{"formula": "rhombohedral Al3MoO6", "sg": "#148", "xc": "HSE", "theoretical minimum direct band gap [eV]": 3.22, "mass density [g/cm3]": 4.98}
{"formula": "tetragonal Cs2SrF4", "sg": "#139", "xc": "r2SCAN0", "theoretical minimum direct band gap [eV]": 8.93, "mass density [g/cm3]": 4.30, "energy relative to competing phases [meV per atom]": 21}
{"formula": "BiCd2I7", "sg": "P-1", "xc": "HSE", "theoretical minimum direct band gap [eV]": 3.08}
{"formula": "Cs5Cd2F9", "sg": "I4/mmm", "xc": "HSE", "theoretical minimum direct band gap [eV]": 6.55}
{"formula": "hexagonal Ti2O3(SO4)", "sg": "#180", "xc": "HSE", "theoretical minimum direct band gap [eV]": 4.48, "mass density [g/cm3]": 2.91, "energy relative to competing phases [meV per atom]": 103}
{"formula": "orthorhombic Rb2PtSe2", "sg": "#71", "xc": "HSE", "theoretical minimum direct band gap [eV]": 2.68}
{"formula": "orthorhombic LiInSnO4", "sg": "#74", "xc": "r²SCAN", "theoretical minimum direct band gap [eV]": 2.89}
{"formula": "cubic TiRhZnAl", "sg": "#216", "xc": "r2SCANh", "theoretical minimum direct band gap [eV]": 1.51, "mass density [g/cm3]": 7.13}
{"formula": "fluorite-type SrCl2", "sg": "#225", "measured": "band gap = 7.5 eV (Cl K and L2)", "xc": "HSE", "theoretical minimum direct band gap [eV]": 6.82}
{"formula": "trigonal KNaSi8", "sg": "#156", "xc": "HSE", "theoretical minimum direct band gap [eV]": 0.09}
{"formula": "cubic RaIBr", "sg": "#216", "xc": "HSE", "theoretical minimum direct band gap [eV]": 5.24}
{"formula": "rhombohedral Pb3WO6", "sg": "#146", "xc": "HSE", "theoretical minimum direct band gap [eV]": 3.14}
{"formula": "trigonal YCuTe2", "sg": "#156", "xc": "HSE", "theoretical minimum direct band gap [eV]": 2.10}
{"formula": "TlS", "sg": "C2", "measured": "band gap = 0.9 eV (thermal gap from electrical transport)", "xc": "r²SCAN", "theoretical minimum direct band gap [eV]": 1.41}
{"formula": "tetragonal Li8U3N8", "sg": "#119", "xc": "r²SCAN", "theoretical minimum direct band gap [eV]": 0.05}
{"formula": "HfSeS", "sg": "R3m", "xc": "HSE", "theoretical minimum direct band gap [eV]": 2.46}
{"formula": "orthorhombic Co2Al3V5O20", "sg": "#63", "xc": "r2SCANh", "theoretical minimum direct band gap [eV]": 3.44, "mass density [g/cm3]": 4.04}
{"formula": "rhombohedral AgBiS2", "sg": "#166", "xc": "HSE", "theoretical minimum direct band gap [eV]": 1.86}
{"formula": "KCrSe2", "sg": "R-3m", "xc": "GGA-PBE", "theoretical minimum direct band gap [eV]": 1.07}
{"formula": "TaO2Br", "sg": "Cmcm", "xc": "HSE", "theoretical minimum direct band gap [eV]": 2.85}
{"formula": "monoclinic Cs2NaTmO3", "sg": "#12", "xc": "HSE", "remark": "4f levels left out", "theoretical minimum direct band gap [eV]": 4.14}
{"formula": "monoclinic HgCl", "sg": "#14", "xc": "HSE", "theoretical minimum direct band gap [eV]": 3.52}
{"formula": "orthorhombic RhSbO4", "sg": "#65", "xc": "HSE", "theoretical minimum direct band gap [eV]": 1.03}
{"formula": "tetragonal CsMnSb", "sg": "#129", "xc": "r²SCAN", "theoretical minimum direct band gap [eV]": 1.09}